With HSE06 hybrid DFT, we obtain for Cu2ZnGeSe2S2 in C2 a calculated smallest direct gap of 1.22 eV. When Cu2ZnGeSe2S2 (alloy, I-4) is measured, the band gap is 1.69 eV (film, external quantum efficiency edge). With r2SCAN meta-GGA, we obtain for rhombohedral Al₃Pd₄Zn in R3, #146 a volumetric mass density of 8.25 g/cm^3, an energy above the convex hull of competing phases of 33 meV per atom, an energy of cohesion of 4.39 eV/atom and a DOS at the Fermi level of 0.40 per eV per atom. Calculations on MgSnF6 in R-3 (no spin) with r2SCAN meta-GGA yield a volumetric mass density of 4.00 g/cm^3 and an energy of cohesion of 4.43 eV/atom. Calculations on kesterite Cu₂SiTe₄Zn with r2SCAN+rVV10 yield a frequency of the lowest Γ-point optical mode of 56 cm⁻¹, a highest Γ-point phonon frequency including LO–TO splitting of 345 cm⁻¹ and a Pekar factor 1/ε_∞ − 1/ε_0 of 0.0104. With r2SCAN meta-GGA, we obtain for monoclinic Ca₂GaIrO₆ in P2₁/c, #14 an E_form of -2.2 eV/atom. Calculations on Hf2CuGe2 in C2/m with r2SCAN meta-GGA yield a shear modulus G of 79 GPa and a Young modulus of 201 GPa. With r2SCAN meta-GGA, we obtain for the orthorhombic Hf₂MgN₃(001) surface in Immm, #71 a surface energy σ of 1.5 J/m². With r2SCAN meta-GGA, we obtain for the orthorhombic Ru₂Te₂Y₇(011) surface in Imm2, #44 a surface energy σ of 0.7 J/m². With r2SCAN meta-GGA, we obtain for orthorhombic AlGa₂N₃ in Imm2, #44 a r2SCAN phonon thermal conductivity in the a direction at 300 K from Boltzmann transport theory of 149.77 W m-1 K-1, a BTE-calculated b-direction phonon thermal conductivity κ_ph at 300 K in r2SCAN of 114.24 W m-1 K-1, a lattice contribution to the c-axis thermal conductivity at 300 K from Boltzmann transport theory at the r2SCAN level of 116.93 W m-1 K-1, a Λ at κ_cum/κ_L = 0.5 (r2SCAN phonon BTE, 300 K) of 376.2 nm, a mean κ_lat at 300 K with no phonon–isotope scattering (r2SCAN phonon BTE) of 137.00 W m-1 K-1 and a four-phonon scattering fraction for heat-carrying modes at 300 K from the Boltzmann transport equation with r2SCAN of 2.5 %. With r2SCAN meta-GGA, we obtain for the rhombohedral HfN₂Y(10-14) surface in R-3m, #166 a WF of 1.6 eV. Calculations on karrooite (magnesium dititanate) with r2SCAN+rVV10 yield a volumetric mass density of 3.68 g/cm^3, an energy above the convex hull of competing phases of 8 meV per atom and an energy of cohesion of 6.55 eV/atom. Measurements on it find a density of 3.58 g/cm³. Calculations on tetragonal CuSb₃Zr₂ in P-4m2, #115 with r2SCAN meta-GGA yield a percentage of the positive CTE contribution offset by negative-Grüneisen modes at 300 K (r2SCAN) of 0.00 %, an orientationally averaged coefficient of linear thermal expansion α_L at 300 K from fully quasiharmonic r²SCAN calculations of 12.1 ppm/K and a Young's modulus × (r2SCAN average linear CTE at 300 K)² of 15.9 J/(m³ K²). Calculations on CaPtIn2 in Cmcm with r2SCAN meta-GGA yield a volumetric mass density of 8.51 g/cm^3, an energy above the convex hull of competing phases of -52 meV per atom, an energy of cohesion of 3.96 eV/atom and a DOS at the Fermi level of 0.40 per eV per atom. With HSE06 hybrid DFT, we obtain for orthorhombic strontium peroxide in Immm, #71 a BTE-calculated κ_latt in the direction of easiest heat flow at 300 K (DFT-HSE06) of 6.63 W m-1 K-1. Calculations on monoclinic HfMoO₄ in P2/c, #13 with r2SCAN0 yield a net magnetic moment μ of 0.0 Bohr magnetons per atom. Calculations on monoclinic F₅OSn₂ in C2/m, #12 with r2SCAN with independent particles and HSE06's gap, at 589 nm yield a Δn at 589 nm (for hν < direct E_g) of 0.066 and a refractive index n at 589 nm (below the direct band gap) of 1.71. Calculations on tetragonal thallium gallium diselenide in I4/mcm, #140 with r2SCAN+rVV10 yield an incompressibility of 35 GPa. With r2SCAN meta-GGA, we obtain for SrZn2Sb2 in P-3m1 a volumetric mass density of 5.64 g/cm^3, an energy above the convex hull of competing phases of -41 meV per atom, an energy of cohesion of 2.57 eV/atom and a DOS at the Fermi level of 0.01 per eV per atom. With an independent-particle absorption spectrum (r2SCAN, shifted to HSE06's gap), we obtain for rhombohedral Mn₃O₆W in R-3, #148 (gap: HSE06, wavelength: 589, thickness: 500) a calculated energy of the absorption threshold above the fundamental gap of 0.07 eV, an index of refraction at 589 nm of 2.56 and a birefringence Δn at 589 nm of 0.033. Calculations on rhombohedral PaTe₄Y in R-3m, #166 with r2SCANh yield an atomic volume of 33 Å³ per atom. With r2SCAN meta-GGA, we obtain for Ca2LaAuF8 in I4/mmm a net magnetic moment μ of 0.0 Bohr magnetons per atom. Calculations on hexagonal niobium ditelluride in P6₃mc, #186 with r2SCAN+D4 yield an E_form of -0.6 eV/atom. With HSE06+D3, we obtain for orthorhombic As₂O₆S in P2₁2₁2, #18 a calculated smallest direct gap of 6.07 eV, a volumetric mass density of 3.65 g/cm^3 and an energy above the convex hull of competing phases of -27 meV per atom. Calculations on the orthorhombic dicalcium silicide(102) surface with r2SCAN meta-GGA yield a surface energy σ of 0.8 J/m².